Calculated properties

We ran MACE-MPA-0 (machine-learned potential) on Cd3V (space group Pm-3m) and found that its ΔE_f is 0.24 eV per atom. We ran PBEsol on Hg3Be2Te5 (space group R-3m) and found that its ΔE_f is 0.02 eV per atom. When a free-standing 2D crystal of AlSe (aluminum monoselenide) (+2% biaxial strain in its plane) is calculated with GLLB-SC, the calculated electronic band gap is 3.25 eV. When Al4GaP2As3 (space group R3m) (+1.8% shear strain between [11-20] and [0001]) is calculated with HSE06, the mean nearest-neighbour distance is 2.402 Å, the shortest P–neighbor distance in the first coordination shell is 2.369 Å and the longest P–neighbour distance in the first coordination sphere is 2.406 Å. We ran HSE06 on hexagonal close-packed ruthenium (+1.5% uniaxial strain along [11-20], other dimensions held) and found that its DOS near E_F (about ±0.2 eV) is 0.608 states/eV per atom and its avg. Fermi velocity v_F is 8.934 10⁵ m/s. We ran WC on SrSbS4 (space group P-1) and found that its volume is 24.9 Å³ per atom. We ran LDA on Bi2PS (space group R-3m) (on the lattice of Bi2AsS) and found that its avg. Fermi velocity v_F is 8.009 10⁵ m/s. We ran PET-MAD-S 1.6 (machine-learned potential) on FrKScAgCl6 (space group F-43m) and found that its volume is 28.2 Å³ per atom. We ran SevenNet-0+D3(BJ) (machine-learned potential) on ZnBeSiGeAs4 (space group C2) (C2 order) and found that its ΔE_f is -0.16 eV per atom. We ran rev-vdW-DF2 on BaAs2F8 (space group C2/m) and found that its calculated direct gap E_g,dir is 4.558 eV. When Al6PdCo5 (space group Cmmm) is calculated with PBEsol, the magnetic moment is 0.11 Bohr magnetons per atom. When LiGaS2 (space group I-42d) is calculated with r2SCAN, the elastic constant C13 is 42.73 GPa, the elastic constant C33 is 68.03 GPa, the elastic constant C44 is 36.87 GPa, the Poisson's ratio (Hill) is 0.290, the longitudinal sound velocity v_l (polycrystalline) is 5.253 km/s and the v_t (polycrystal) is 2.854 km/s. We ran r2SCAN on TiO (space group Fm-3m) and found that its bulk modulus B_0 is 241 GPa. When AlLi7 (space group P-1) is calculated with LDA, the ΔE_f is -0.07 eV per atom. When Ga3Y (space group Pm-3m) is calculated with rev-vdW-DF2 (remark: without LO-TO splitting), the maximum zone-center phonon frequency (no LO-TO splitting) is 194 cm^-1. We ran r2SCAN on AgC2N3 (silver dicyanamide) (space group Pnma) (at 4 GPa) and found that its longest C–neighbour distance in the first coordination sphere is 1.286 Å and its (V − V_0)/V_0 is -14.08 %. When K2BaIrO4 (space group I-4m2) (+2% biaxial strain in the (001) plane) is calculated with SCAN, the maximum site-projected spin moment is 1.655 μ_B. Experiment gives unstrained Sn4Pt (Ccce) a volume of 23.39 Å³/atom (diffraction). We ran PET-OMat-S (machine-learned potential) on Sn4Pt (space group Ccce) (+1% uniaxial strain along [100]) and found that its volume is 24.9 Å³ per atom. We ran rev-vdW-DF2 on Sb8SeS5Te6 (space group Pm) and found that its calculated direct gap E_g,dir is 0.191 eV. When Ga7InTe2Se6 (space group P3m1) is calculated with r2SCAN50, the calculated electronic band gap is 3.04 eV. When HfMg2GeO6 (space group R3) is calculated with PET-MAD-S 1.6+D3(BJ) (machine-learned potential), the volume is 10.4 Å³ per atom. When Cu2ScYO2Se2 (space group P4mm) is calculated with WC (remark: doubtful: it includes the strain energy of another functional's geometry), the ΔE_f is -1.99 eV per atom. When PdZn2PtLa4 (space group Pmm2) is calculated with PET-OMat-S (machine-learned potential), the ΔE_f is -0.64 eV per atom. We ran r2SCAN+D3(BJ) on CO2 (carbon dioxide) (space group P4_2/mnm) (at 1 GPa) (remark: doubtful: two programs disagree under rVV10) and found that its harmonic mean of the directional hole effective masses is 2.778 m0. When FeC6Sn2N6 (space group P-3) is calculated with RS-DDH, the calculated electronic band gap is 5.36 eV. We ran PET-MAD-S 1.6 (machine-learned potential) on Sn2Al3RhLa3 (space group P-62m) and found that its bulk modulus B_0 is 63 GPa. When Al4InN2P3 (space group I-4m2) is calculated with TASK, the median ħω of optical transitions is 6.241 eV. We ran rMS-RPBEl on In5Pt2Zr (space group I4/mmm) (on the lattice of ZrNi2In5) and found that its DOS near E_F (about ±0.2 eV) is 0.235 states/eV per atom. When Al4S4SeTe (space group C2/m) is calculated with LDA, the ΔE_f is -0.54 eV per atom. When NiCoFeMn (space group Pmmm) is calculated with PBEsol, the volumetric mass density is 8.983 g/cm^3, the mean nearest-neighbour distance is 2.459 Å, the a is 3.465 Å, the b is 3.489 Å, the cell length c is 3.493 Å and the ⟨d⟩ from the Co site to its 12 NNs is 2.462 Å. When Na2PdCl6 (sodium hexachloropalladate(IV)) (space group R-3) is calculated with rev-vdW-DF2 (remark: doubtful), the harmonic mean of the directional hole effective masses is 1.401 m0. We ran PBEsol on Ni3Te4 (space group R-3m) (at 20 GPa) and found that its calculated electronic band gap is 0.00 eV.